| compound | space group | system | method | remark | result | measured |
|---|---|---|---|---|---|---|
| SrMg2S3 | P-3m1 | 300 K | r²SCAN | - | lattice thermal conductivity κ_L 3.8 W/(m·K); lattice thermal conductivity κ_pure of isotopically pure material 3.8 W/(m·K); phonon thermal conductivity for a grain size of 100 nm 2.9 W/(m·K); lattice thermal diffusivity 2.0 mm²/s; volumetric heat capacity at constant volume 1.85 MJ/(m³ K); mode-heat-capacity-weighted average anharmonic linewidth as a percentage of frequency 2.4 | - |
| CaSc2VO6 | P1 | 600 K | r2SCAN+U | - | lattice thermal conductivity κ_L 3.2 W/(m·K); lattice thermal conductivity κ_pure of isotopically pure material 3.2 W/(m·K); phonon thermal conductivity for a grain size of 100 nm 2.7 W/(m·K); lattice thermal diffusivity 0.99 mm²/s; volumetric heat capacity at constant volume 3.28 MJ/(m³ K); mode-heat-capacity-weighted average anharmonic linewidth as a percentage of frequency 6.6 | - |
| Cd2OSe | Pnma | 300 K | r²SCAN | - | a-axis phonon thermal conductivity κ_ph 0.90 W/(m·K); lattice thermal conductivity κ_l in the b direction 1.8 W/(m·K); c-axis phonon thermal conductivity k_ph 0.92 W/(m·K) | - |
| monoclinic LaTaO4 | - | 600 K | r²SCAN | - | lattice thermal conductivity κ_L 1.8 W/(m·K); lattice thermal conductivity κ_pure of isotopically pure material 1.8 W/(m·K); phonon thermal conductivity for a grain size of 100 nm 1.7 W/(m·K); lattice thermal diffusivity 0.64 mm²/s; volumetric heat capacity at constant volume 2.83 MJ/(m³ K); mode-heat-capacity-weighted average anharmonic linewidth as a percentage of frequency 6.1 | - |
| Y2V2O7 | P-1 | 300 K | r2SCAN+U | - | a-axis phonon thermal conductivity κ_ph 6.5 W/(m·K); lattice thermal conductivity κ_l in the b direction 6.4 W/(m·K); c-axis phonon thermal conductivity k_ph 6.6 W/(m·K) | - |
| Ba2SnTe2S2 | P21/m | at 300 K | r2SCAN+rVV10 | - | lattice thermal conductivity κ_L 0.77 W/(m·K); lattice thermal conductivity κ_pure of isotopically pure material 0.78 W/(m·K); phonon thermal conductivity for a grain size of 100 nm 0.62 W/(m·K); lattice thermal diffusivity 0.64 mm²/s; volumetric heat capacity at constant volume 1.19 MJ/(m³ K); mode-heat-capacity-weighted average anharmonic linewidth as a percentage of frequency 3.2 | - |
| BaCa2Se3 | P-3m1 | at 600 K | r2SCAN+rVV10 | - | lattice thermal conductivity κ_L 2.4 W/(m·K); lattice thermal conductivity κ_pure of isotopically pure material 2.4 W/(m·K); phonon thermal conductivity for a grain size of 100 nm 1.9 W/(m·K); lattice thermal diffusivity 1.7 mm²/s; volumetric heat capacity at constant volume 1.42 MJ/(m³ K); mode-heat-capacity-weighted average anharmonic linewidth as a percentage of frequency 2.8 | - |
| Cu2Mg(PO4)2 | P1 | at 300 K | r²SCAN | - | a-axis phonon thermal conductivity κ_ph 7.1 W/(m·K); lattice thermal conductivity κ_l in the b direction 4.9 W/(m·K); c-axis phonon thermal conductivity k_ph 6.1 W/(m·K) | - |
| Mn2VSe6 | C2/m | at 600 K | r2SCAN+rVV10 | metallic, and in good metals electrons carry most of the heat; the lattice part leaves out scattering by electrons, so may be too high | lattice thermal conductivity κ_L 2.5 W/(m·K); lattice thermal conductivity κ_pure of isotopically pure material 2.5 W/(m·K); phonon thermal conductivity for a grain size of 100 nm 2.0 W/(m·K); lattice thermal diffusivity 1.3 mm²/s; volumetric heat capacity at constant volume 1.91 MJ/(m³ K); mode-heat-capacity-weighted average anharmonic linewidth as a percentage of frequency 4.5 | - |
| ordered Ga0.5Al0.5N | I-42d | 600 K | r²SCAN | - | lattice thermal conductivity κ_L 40 W/(m·K); lattice thermal conductivity κ_pure of isotopically pure material 40 W/(m·K); phonon thermal conductivity for a grain size of 100 nm 18 W/(m·K); lattice thermal diffusivity 12 mm²/s; volumetric heat capacity at constant volume 3.36 MJ/(m³ K); mode-heat-capacity-weighted average anharmonic linewidth as a percentage of frequency 0.76 | - |
| rhombohedral LaAlO3 | R-3c | at 300 K | r²SCAN | - | a-axis phonon thermal conductivity κ_ph 9.1 W/(m·K); lattice thermal conductivity κ_l in the b direction 9.1 W/(m·K); c-axis phonon thermal conductivity k_ph 11 W/(m·K) | thermal conductivity = 11.5 W/(m K) (295 K, dc heated bar), thermal conductivity = 0.32 W/(cm K) (single crystal, substrate at superconducting YBCO bolometer operating temperature) |
| AlSnO3 | P-31m | at 600 K | r²SCAN | - | a-axis phonon thermal conductivity κ_ph 11 W/(m·K); lattice thermal conductivity κ_l in the b direction 11 W/(m·K); c-axis phonon thermal conductivity k_ph 7.0 W/(m·K) | - |
| TaO2 | I41/a | 600 K | r²SCAN | - | a-axis phonon thermal conductivity κ_ph 3.1 W/(m·K); lattice thermal conductivity κ_l in the b direction 3.1 W/(m·K); c-axis phonon thermal conductivity k_ph 3.6 W/(m·K) | - |
| LaAuOSe | Cmme | 300 K | r²SCAN | - | lattice thermal conductivity κ_L 2.8 W/(m·K); lattice thermal conductivity κ_pure of isotopically pure material 2.8 W/(m·K); phonon thermal conductivity for a grain size of 100 nm 2.3 W/(m·K); lattice thermal diffusivity 1.5 mm²/s; volumetric heat capacity at constant volume 1.84 MJ/(m³ K); mode-heat-capacity-weighted average anharmonic linewidth as a percentage of frequency 3.0 | - |
| AcTiAsO2 | Cmcm | 300 K | r²SCAN | metallic, and in good metals electrons carry most of the heat; the lattice part leaves out scattering by electrons, so may be too high | a-axis phonon thermal conductivity κ_ph 3.9 W/(m·K); lattice thermal conductivity κ_l in the b direction 3.5 W/(m·K); c-axis phonon thermal conductivity k_ph 3.7 W/(m·K) | - |
| SrInAlTe4 | P4/nbm | 600 K | r2SCAN+rVV10 | - | a-axis phonon thermal conductivity κ_ph 0.73 W/(m·K); lattice thermal conductivity κ_l in the b direction 0.73 W/(m·K); c-axis phonon thermal conductivity k_ph 1.2 W/(m·K) | - |
| TiVO4 | Cm | 600 K | r2SCAN+U | - | lattice thermal conductivity κ_L 6.1 W/(m·K); lattice thermal conductivity κ_pure of isotopically pure material 6.1 W/(m·K); phonon thermal conductivity for a grain size of 100 nm 5.0 W/(m·K); lattice thermal diffusivity 1.8 mm²/s; volumetric heat capacity at constant volume 3.35 MJ/(m³ K); mode-heat-capacity-weighted average anharmonic linewidth as a percentage of frequency 5.2 | - |
| TaTe4 | P4/ncc | at 600 K | r2SCAN+rVV10 | metallic, and in good metals electrons carry most of the heat; the lattice part leaves out scattering by electrons, so may be too high | a-axis phonon thermal conductivity κ_ph 1.3 W/(m·K); lattice thermal conductivity κ_l in the b direction 1.3 W/(m·K); c-axis phonon thermal conductivity k_ph 3.0 W/(m·K) | - |
| In2GeSe | I-42d | 300 K | r2SCAN+rVV10 | - | a-axis phonon thermal conductivity κ_ph 6.5 W/(m·K); lattice thermal conductivity κ_l in the b direction 6.5 W/(m·K); c-axis phonon thermal conductivity k_ph 6.2 W/(m·K) | - |
| ZnGa2Se4 | P-42m | 600 K | r²SCAN | - | a-axis phonon thermal conductivity κ_ph 5.1 W/(m·K); lattice thermal conductivity κ_l in the b direction 5.1 W/(m·K); c-axis phonon thermal conductivity k_ph 3.8 W/(m·K) | - |
| Ca5Si2N6 | C2/m | 600 K | r²SCAN | - | a-axis phonon thermal conductivity κ_ph 1.7 W/(m·K); lattice thermal conductivity κ_l in the b direction 1.3 W/(m·K); c-axis phonon thermal conductivity k_ph 1.4 W/(m·K) | - |
| KNa2YSi6O15 | Imma | 600 K | r²SCAN | - | a-axis phonon thermal conductivity κ_ph 1.3 W/(m·K); lattice thermal conductivity κ_l in the b direction 1.2 W/(m·K); c-axis phonon thermal conductivity k_ph 0.98 W/(m·K) | - |
| Li2Ba2US5 | C2/m | 600 K | r²SCAN | - | lattice thermal conductivity κ_L 1.3 W/(m·K); lattice thermal conductivity κ_pure of isotopically pure material 1.3 W/(m·K); phonon thermal conductivity for a grain size of 100 nm 1.1 W/(m·K); lattice thermal diffusivity 0.82 mm²/s; volumetric heat capacity at constant volume 1.64 MJ/(m³ K); mode-heat-capacity-weighted average anharmonic linewidth as a percentage of frequency 5.3 | - |
| Cs6InAs3 | P21/m | at 300 K | r2SCAN+rVV10 | - | lattice thermal conductivity κ_L 0.37 W/(m·K); lattice thermal conductivity κ_pure of isotopically pure material 0.37 W/(m·K); phonon thermal conductivity for a grain size of 100 nm 0.33 W/(m·K); lattice thermal diffusivity 0.35 mm²/s; volumetric heat capacity at constant volume 1.05 MJ/(m³ K); mode-heat-capacity-weighted average anharmonic linewidth as a percentage of frequency 4.7 | - |